When hexagonal Laves phase TiFe2 ((11-20) in-plane biaxial strain of +2%) is calculated with PBEsol, the volume per atom is 12.1 Å3/atom. Experimentally, unstrained TiFe2 (P63/mmc) has a volume of 13.00 Å³/atom (diffraction). When CSi2N4 (P21/m) (+1% uniaxial strain along [010]) is calculated with PBEsol, the volume per atom is 9.1 Å3/atom. We ran PET-OMat-S (machine-learned potential) on orthorhombic copper(II) sulphide (Cccm, No. 66) and found that its volume per atom is 18.1 Å3/atom. Measurements on CuS (P63/mmc) find a volume of 17.01 Å³/atom (diffraction). We ran PBEsol on cubic Zn-Ga compound ZnGa2 (Fm-3m, No. 225) and found that its volume per atom is 17.8 Å3/atom. When vacancy-ordered double perovskite dipotassium hexabromoplatinate ((001) in-plane biaxial strain of +1.5%) is calculated with PBEsol, the volume per atom is 29.0 Å3/atom. When unstrained K2PtBr6 (Fm-3m) is measured, the volume is 30.80 Å³/atom (diffraction). We ran PET-MAD-S 1.6 (machine-learned potential) on Mg3Pb5S7Se (R3m) (-0.8% biaxial strain in the (0001) plane) and found that its volume per atom is 23.3 Å3/atom. We ran GFN1-xTB (tight binding) on rhombohedral GeSi7 (R3, No. 146) and found that its volume per atom is 20.5 Å3/atom. We ran PBE on tetragonal Cd2TeS (P4/mmm, No. 123) and found that its volume per atom is 24.8 Å3/atom. When monoclinic lanthanum tantalum niobium oxide La2TaNbO8 (P2, No. 3) (-1% uniaxial strain parallel to [001]) is calculated with PBEsol, the volume per atom is 13.5 Å3/atom. We ran PBE on tetragonal PbSnSTe (P4/mmm, No. 123) and found that its volume per atom is 30.7 Å3/atom. We ran PBE+D3(BJ) on alpha-tin(II) oxide and found that its volume per atom is 17.5 Å3/atom. Measurements on it find a volume of 17.46 Å³/atom (diffraction). We ran LDA on hexagonal niobium(IV) sulfide (P63/mmc, No. 194) and found that its volume per atom is 17.5 Å3/atom. When tetragonal ytterbium tin tungsten oxide YbSnWO6 (P4mm, No. 99) (pressurized to 9 GPa) is calculated with PBEsol, the volume per atom is 12.7 Å3/atom. We ran PBEsol on In5Ga3Te8 (C2) (-0.8% biaxial strain in the (100) plane) and found that its volume per atom is 29.0 Å3/atom. We ran MACE-MPA-0 (machine-learned potential) on tetragonal sodium tetrathioarsenate (P-421c, No. 114) and found that its volume per atom is 22.7 Å3/atom. We ran PBE on L12 Pd3Au (Pm-3m) and found that its volume per atom is 15.9 Å3/atom.